DFT results

compound, space group, case, method, remark, result, measured
Sc4RhPt2Pd, R-3m, "Zn substituting for Pt, 1 in 8", r2SCAN, -, substitution energy 1.9 eV, -
TaTiWMo5, P42/mmc, -, EAM (force field), -, elastic Debye temperature 403.0 K, -
orthorhombic perovskite NaOsO3, -, "(100) face, 5.4 Å thin film", vdW-DF-cx, -, density of states within about 0.4 eV of the Fermi level 0.622 states/eV per atom, -
MnAu3, -, "(0001) film, thickness ≈ 9 Å, Pd substituted for the outermost Au", HSE06, -, computed band gap 0.0 eV, -
monoclinic Tl2Hg3Se4, C2/c, "thallium-site indium, substitution level 1/8", MACE-MPA-0 (machine-learned potential), -, substitution energy 0.2 eV, -
monoclinic MgIn2, Cm, "(010) face, 10.0 Å thin film", PBEsol, -, surface energy 0.6 J/m², -
monoclinic Mg2YGa4, C2/c, "(001) face, 8.6 Å thin film", PBEsol, -, mean distance to the nearest neighbour 2.626 Å; distance between the film's outermost nuclei 7.600 Å; shortest distance between two atoms 2.438 Å, -
cubic LaYRuPd, F-43m, -, MACE-MPA-0 (machine-learned potential), -, longitudinal speed of sound in a polycrystal 3.668 km/s; transverse speed of sound in a polycrystal 1.576 km/s; elastic Debye temperature 188.9 K, -
MnFeCoNi, P3m1, "(11-20) surface, 6.1 Å film", MEAM (force field), -, surface energy 2.0 J/m², -
cotunnite-type EuCl2, -, "neutral chlorine vacancy (3-fold site), 24-atom simulation cell", r2SCAN, -, net spin moment of the cell 57 μB; largest spin moment on one atom 6.978 μB, -
cubic Ta3Mo5, Im-3m, "neutral tantalum antisite on the molybdenum site (next to 8 Mo), 32-atom simulation cell", r2SCAN, -, density of states within about 0.4 eV of the Fermi level 0.579 states/eV per atom, -
LiCrBr4, P2/m, -, vdW-DF-C09, -, net magnetic moment 0.5 μB per atom, -
monoclinic In3Al2P2As3, Cm, -, MGGAC, -, computed band gap 1.9 eV, -
rhombohedral Sr3V2O8, R-3m, "vanadium-site zinc, substitution level 1/4", r2SCAN, doubtful: the cell's symmetry or starting geometry may have kept it from a lower structure, mean distance from the doped site to its 4 nearest neighbours 1.835 Å, -
rhombohedral Au3Cu, R-3m, -, SevenNet-0 (machine-learned potential), -, volume 17 Å³ per atom, Au3Cu (Pm-3m): volume 17.07 Å³/atom (diffraction)
Sc2SnN, -, "(11-20) film, ≈10-Å-thick layer with the outermost Sc substituted by Y, indices in the ordered crystal's lattice basis", vdW-DF3-opt2, -, density of states within about 0.2 eV of the Fermi level 0.501 states/eV per atom, -
monoclinic ordered TaSe0.25S2.75, Pm, -, HSE06+D3(BJ), doubtful: it includes the strain energy of another functional's geometry, formation energy -1.0 eV per atom, -
monoclinic ordered Ta0.5Nb0.5P, Pc, "(010) face, 4.7 Å thin film", PBEsol+DMFT, -, largest lasting moment of a d shell in the paramagnet 0.067 μB; largest instantaneous moment of a d shell 1.707 μB; mass enhancement of the quasiparticles 1.046, -
tetragonal Sr2Ag2NiO2Se2, I4/mmm, "(100) face, 7.9 Å thin film", HISS, doubtful, electron affinity 2.8 eV, -
monoclinic Sb3Te2Se2, C2/m, "(001) face, 14.3 Å thin film", r2SCAN+D3(BJ)-ATM, -, density of states within about 0.2 eV of the Fermi level 0.298 states/eV per atom, -
AgCuF6, R-3, "(10-10) surface, 6.1 Å film", PBEsol, -, work function 8.4 eV, -
tetragonal Nb2MnPd9, P4/mmm, "neutral niobium antisite on the palladium site (site 4 of 4), 24-atom simulation cell", r2SCAN, -, mean outward shift of the defect site's first shell of neighbours 0.010 Å; largest shift of a host atom 0.078 Å, -
Al2O3, Pm, "N substituting for O (site 8 of 9), 1 in 18", MS-PBEl, -, net spin moment of the cell 1 μB; largest spin moment on one atom 0.551 μB, -
tetragonal Sr2PdAu5Ga2, P4mm, -, MACE-MPA-0 (machine-learned potential), -, highest zone-centre vibration of the computed cell 212.7 cm⁻¹, -
cubic TiCoNiAl, F-43m, "cobalt-site palladium, substitution level 1/8", r2SCAN, -, substitution energy -0.4 eV, -
orthorhombic Hf6Ti6Al3In, Fmm2, -, PBEsol, -, computed band gap 0.0 eV, -
tetragonal CuGaSe2, I-42m, -, PET-MAD-S 1.6 (machine-learned potential), -, shear modulus (Hill average) 9.27 GPa; Young's modulus (Hill average) 25.30 GPa; elastic constant C11 58.02 GPa; elastic constant C12 41.04 GPa; elastic constant C13 14.63 GPa; elastic constant C33 39.07 GPa, -
γ′-TaCo3, -, -, HSE06, -, density of states within about 0.4 eV of the Fermi level 0.387 states/eV per atom, -
tetragonal MgSc3Ir2, P4/mmm, "(110) face, 8.8 Å thin film", HSE06, doubtful, density of states within about 0.2 eV of the Fermi level 0.743 states/eV per atom, -
M-type LuTaO4, -, -, r2SCAN+D3(BJ)-ATM, -, computed widest gap near the Fermi level 4.620 eV; computed gap between filled and empty levels 4.620 eV, -
tetragonal RhCoP, P4/nmm, "(100) face, 8.7 Å thin film", r2SCAN, -, density of states within about 0.2 eV of the Fermi level 0.930 states/eV per atom, -
rhombohedral W2Co3Ni3, R32, "(10-10) face, 7.7 Å thin film", WC, doubtful, work function 4.4 eV, -